DFT results

HfRuAl2 intermetallic in F-43m, cubic / MN12-SX / calculated direct gap Eg,dir: 0.506 eV
potassium cadmium tin sulfide K2CdSnS4 in I-4, tetragonal / DFT (LDA) / calculated direct gap Eg,dir: 1.724 eV
cubic BAs in F-43m, cubic, -1% (110) biaxial strain / GLLB-SC / calculated direct gap Eg,dir: 3.708 eV [measured: unstrained BAs (F-43m): smallest direct gap 4.12 eV (298 K, ellipsometry)]
Cd2Mg2SSe3 in Amm2, orthorhombic / CAM-B3LYP / calculated direct gap Eg,dir: 5.077 eV / isotropic shear modulus μ (Hill approximation): 20.34 GPa / modulus of elasticity (Hill average): 54.16 GPa / Poisson's ratio (Hill): 0.331 / longitudinal acoustic velocity (polycrystalline average): 4.371 km/s / polycrystalline shear wave velocity: 2.195 km/s
CaB2SiS6 in P1, triclinic / DFT-PBEsol / calculated direct gap Eg,dir: 2.536 eV
Ca2Zn3O5 in R3m / hybrid DFT (HSE06) / calculated direct gap Eg,dir: 2.900 eV
LaNbO4 in I41/a / evGW0@PBEsol / calculated direct gap Eg,dir: 6.572 eV [measured: LaNbO4 (C2/c): optical gap 4.35 eV (from a fit that allows for excitons, at an unstated temperature, by diffuse reflectance, on a powder)]
Cs2GeCl5I in I4mm, tetragonal, +1.5% (110) biaxial strain / hybrid DFT (HSE06) / calculated direct gap Eg,dir: 2.212 eV
KBaAs in P63/mmc / WC / calculated direct gap Eg,dir: 0.539 eV
MgBeSi2As4 in I-4 / DFT (r2SCAN) / calculated direct gap Eg,dir: 1.476 eV
RbK2NaBr4 in P2/m / optPBE-vdW / calculated direct gap Eg,dir: 4.105 eV
tungsten molybdenum selenide WMoSe4 in Cm, monoclinic, 6 GPa / HISS / calculated direct gap Eg,dir: 1.812 eV [measured: WMoSe4 (alloy, P63/mmc) at ambient pressure: smallest direct gap 1.6 eV (80 K, reflectance)]
indium gallium aluminum phosphide InGaAlP3 in Imm2, orthorhombic / MS2 / calculated direct gap Eg,dir: 1.942 eV
silver thallium bismuth oxide Ag3Tl2BiO6 in C2/m, monoclinic / DFT-PBEsol / calculated direct gap Eg,dir: 1.435 eV
lithium cadmium aluminum selenide LiCd2AlSe4 in I-4, tetragonal / DFT (r2SCAN) / calculated direct gap Eg,dir: 2.209 eV
K2Na2MgZn3P4 in Fmm2, orthorhombic, +1% uniaxial deformation along [100] / hybrid DFT (HSE06) / calculated direct gap Eg,dir: 1.608 eV / E_strain: 0.530 meV per atom / uniaxial stress (tension positive): 0.766 GPa